## silver indium selenide in R3̄m, uniaxial strain ε = -1% along [112̄0]
DFT-PBEsol results
mean atomic volume: 21.6 Å³/atom
experiment: unstrained AgInSe2 (I-42d): volume = 27.00 Å³/atom (diffraction)